Computed values

zinc-blende SiGe, ε_biax = +1.6% in the (001) plane, all other strains zero
functional: GW (G0W0 from PBE)
calculated energy band gap: 0.9 eV
measured: Si0.5Ge0.5 (alloy, amorphous): optical gap 1.45 eV (film, hydrogenated a-Si,Ge:H, about 50 at.% Ge, glow discharge, Tauc plot)

Al2GaScN4 in P-42m, at 5 GPa
functional: GW (G0W0 from PBE)
calculated energy band gap: 4.3 eV

CoCrGe2 in P21, -2% uniaxial strain along [001]
functional: vdW-DF2
calculated energy band gap: 0.0 eV

Sn2PbBaO6 in P4/mmm, +0.8% [110] uniaxial strain
functional: HSE06@PBE
calculated energy band gap: 2.8 eV

Co6NbTa in P-6m2, -0.75% [11-20] uniaxial strain
functional: rSCAN
calculated energy band gap: 0.0 eV

Bi2InGaO6 in P-3m1
functional: MS2
calculated energy band gap: 0.1 eV

zirconium diselenide (ZrSe2) in P21/c
functional: r2SCANh
calculated energy band gap: 1.0 eV
measured: ZrSe2 (P-3m1): band gap 1.18 eV

Li2CdZnP2 in R3m
functional: DFT (PBE)
calculated energy band gap: 0.9 eV

BaNbO3 in P63/mmc
functional: r2SCAN meta-GGA
calculated energy band gap: 0.0 eV

cubic strontium titanate
functional: PBEsol+SOC
calculated energy band gap: 1.8 eV
measured: band gap 3.2 eV (cubic perovskite)

β-Y2Si2O7 in C2/m, +3% uniaxial strain along [001]
functional: DFT (PBEsol)
calculated energy band gap: 4.9 eV

Cs4CdPb3Br12 in Im-3m
functional: HSE06@PBE
calculated energy band gap: 2.2 eV

Al2B2N3P in Pmm2
functional: GW (G0W0 from PBE)
calculated energy band gap: 2.0 eV

Al2GaInO6 in Pm
functional: PBEsol+D3
calculated energy band gap: 2.0 eV

In6TeSe2S3 in Cm, -3.6% [100] uniaxial strain, lateral dimensions fixed
functional: DFT-LDA
calculated energy band gap: 0.4 eV

Nb3WS8 in P-6m2, (0001) in-plane biaxial strain of +2%
functional: LDA (VWN)
calculated energy band gap: 0.0 eV

HfMnO3 in R3c
functional: DFT (PBE)
remark: not the ground state
calculated energy band gap: 1.7 eV

W2SSe3 in P3m1, -1.5% [1-100] uniaxial strain
functional: GFN1-xTB (tight binding)
calculated energy band gap: 1.4 eV

Ba2Si3Ge in C2221
functional: DFT (PBEsol)
calculated energy band gap: 0.0 eV

InSc3N4 in C2/m, ordering with C2/m symmetry, 42% of pairs unlike
functional: DFT (PBEsol)
calculated energy band gap: 0.9 eV

Zn2Cd3MgS6 in P3m1, (0001) in-plane biaxial strain of -2%
functional: HSE06@PBE
calculated energy band gap: 2.4 eV

Ga4PAs3 in Cm
functional: GW (G0W0 from PBE)
calculated energy band gap: 1.2 eV
measured: Ga4PAs3 (alloy, F-43m): band gap 1.72 eV (film, photoluminescence)

TiZr4C2N3 in I4/mmm
functional: LDA (VWN)
calculated energy band gap: 0.0 eV

SnSeTe in P63mc, in the MoSeTe lattice
functional: LAK
calculated energy band gap: 0.0 eV